Experiment gives Pd2Ge (Fe2P type, P-62m) at ambient pressure a density of 10.69 g/cm³ (X-ray density). Pd₂Ge (P6₃/mmc, #194) (under 5 GPa pressure) was studied in PBEsol, where its unit-cell parameter a equals 4.242 Å, its c-axis lattice parameter equals 5.487 Å, its theoretical density equals 11.09 g/cm³, its ⟨d_NN⟩ equals 2.547 Å, its minimum first-shell distance around Ge equals 2.449 Å and its maximum first-shell bond length around germanium equals 2.807 Å. Experiment gives Os (P63/mmc) at ambient pressure a density of 22.6 g/cm³ (293 K, given as specific gravity). Experiment gives Os (hcp, P63/mmc) at ambient pressure a = 2.735, c = 4.319 Å (293 K). Within r2SCAN, hexagonal close-packed Os (under 2.5 GPa pressure) is found to have a unit-cell parameter a of 2.735 Å, a c-axis lattice parameter of 4.314 Å, a theoretical density of 22.61 g/cm³, a ⟨d_NN⟩ of 2.673 Å, a minimum first-shell distance around Os of 2.673 Å and a maximum first-shell bond length around osmium of 2.735 Å. ZnNi₂O₄ (Fd3̄m, #227) ((111) biaxial strain, ε = +1%) was studied in PBEsol, where its unit-cell parameter a equals 8.188 Å, its theoretical density equals 5.974 g/cm³, its ⟨d_NN⟩ equals 1.941 Å, its minimum first-shell distance around Zn equals 1.958 Å, its maximum first-shell bond length around zinc equals 1.970 Å and its ε_⊥ (normal to the (111) plane) equals -0.953 %. HfZrW₂Mo₂ (Imm2, #44) was studied in r2SCAN, where its unit-cell parameter a equals 5.347 Å, its b-axis length equals 5.391 Å, its c-axis lattice parameter equals 7.593 Å, its theoretical density equals 12.58 g/cm³, its ⟨d_NN⟩ equals 2.833 Å and its minimum first-shell distance around W equals 2.684 Å. ordered In₀.₆Al₀.₄P (I4̄m2, #119) ((001) biaxial strain, ε = -1%) was studied in PBEsol, where its unit-cell parameter a equals 3.998 Å, its c-axis lattice parameter equals 28.87 Å, its theoretical density equals 3.981 g/cm³, its ⟨d_NN⟩ equals 2.451 Å, its minimum first-shell distance around P equals 2.383 Å and its maximum first-shell bond length around phosphorus equals 2.526 Å. As measured, unstrained CdS (cubic, F-43m) has a density of 4.82 g/cm³. As measured, unstrained CdS (zincblende, F-43m) has a = 5.82 Å (300 K). zinc-blende CdS (F-43m) (-0.75% uniaxial strain along [111]) was studied in PBE, where its unit-cell parameter a equals 5.910 Å, its theoretical density equals 4.649 g/cm³, its ⟨d_NN⟩ equals 2.556 Å, its minimum first-shell distance around Cd equals 2.556 Å, its maximum first-shell bond length around cadmium equals 2.560 Å and its strain averaged over the two transverse directions equals 0.221 %. Within r2SCAN, YSc₄GaN₆ (Cmmm, #65) ((010) biaxial strain, ε = +0.8%) is found to have a unit-cell parameter a of 4.599 Å, a b-axis length of 13.47 Å, a c-axis lattice parameter of 4.594 Å, a theoretical density of 4.932 g/cm³, a ⟨d_NN⟩ of 2.215 Å and a minimum first-shell distance around Ga of 2.202 Å. NaTi₆Mn₂O₁₃ (R3̄, #148) was studied in PBE+U, where its unit-cell parameter a equals 7.959 Å and its c-axis lattice parameter equals 14.23 Å. When unstrained LuOI (P4/nmm) is measured, a = 3.858, c = 9.189 Å. LuOI (P4/nmm) (-1% biaxial strain in the (001) plane) was studied in PBE+D3(BJ), where its unit-cell parameter a equals 3.816 Å, its c-axis lattice parameter equals 9.143 Å, its theoretical density equals 7.927 g/cm³, its ⟨d_NN⟩ equals 2.565 Å, its minimum first-shell distance around I equals 3.292 Å and its maximum first-shell bond length around iodine equals 4.170 Å. Within PBE, HfV6In6 (Cmmm) is found to have a unit-cell parameter a of 5.419 Å, a b-axis length of 9.317 Å and a c-axis lattice parameter of 9.600 Å. YSc2AlN4 (I-4m2) was studied in PBE, where its unit-cell parameter a equals 4.590 Å, its c-axis lattice parameter equals 8.973 Å, its theoretical density equals 4.599 g/cm³, its ⟨d_NN⟩ equals 2.191 Å, its minimum first-shell distance around Y equals 2.297 Å and its maximum first-shell bond length around yttrium equals 2.315 Å. NiAu (C2/m, #12) was studied in PBEsol, where its unit-cell parameter a equals 9.216 Å, its b-axis length equals 2.766 Å, its c-axis lattice parameter equals 4.482 Å, its theoretical density equals 15.53 g/cm³, its ⟨d_NN⟩ equals 2.536 Å and its lattice angle β of the conventional cell equals 106.8 °.